PET-MAD-S 1.6 (machine-learned potential) gives tetragonal Cu4Pd5 [I4/mmm, No. 139] a lowest optical phonon at the zone centre (negative if imaginary) of 101.5 cm⁻¹.

hybrid DFT (HSE06) gives monoclinic Li2S6Sc2Si [Cc, No. 9] a formation energy of -1.55 eV per atom.

PET-MAD-S 1.6 (machine-learned potential) gives In2Ga2Al3Sb7 [R3m] a volume of 30.9 Å³ per atom.

Experimentally, ZnTe (F-43m) has a volume of 28.08 Å³/atom (diffraction). PET-OMAD-S (machine-learned potential) predicts that zinc-blende ZnTe has a volume of 28.0 Å³ per atom.